compound & space group & method & remark & result & experimental value \\
\hline
CdI2-type cobalt diiodide & - & revPBE & it relaxed far from the starting structure & spin magnetic moment μ$_{S}$ on the cobalt atom 2.38 Bohr magnetons & - \\
Rb$_{3}$Sb$_{2}$Br$_{9}$ & No. 164 & LDA & - & a-axis length 7.535 Å; c-axis lattice parameter 9.415 Å & a = 7.939, c = 9.718 Å (diffraction) \\
C15 TaV2 & Fd-3m & revTPSS & - & C33 278 GPa; C44 34.0 GPa; C66 34.0 GPa & - \\
cubic mercury(II) fluoride & - & r²SCAN & - & a-axis length 5.547 Å & a = 5.551 Å (fluorite or antifluorite) \\
bismuthinite (Bi2S3) & Pnma & PBE0 & of the electrons alone, at long wavelengths & index of refraction (n) 3.12; birefringence Δn 0.674 & - \\
Cs$_{2}$Sb & No. 62 & r2SCAN0 & - & E$_{form}$ -0.6 eV per atom & - \\
H-phase Ti$_{2}$CS & - & PBE & - & longitudinal elastic wave velocity 8.78 km s⁻¹; v$_{T}$ 5.36 km s⁻¹; Debye temperature θ$_{D}$ 758 K & longitudinal speed of sound = 8180 m/s, or 8.18 km/s (polycrystal), transverse speed of sound = 5248 m/s (polycrystal), Debye temperature = 611 K (211 MAX phase, calorimetric) \\
Mn$_{5}$Si$_{3}$O$_{12}$ & No. 230 & BEEF-vdW & - & calculated smallest direct gap 0.36 eV & - \\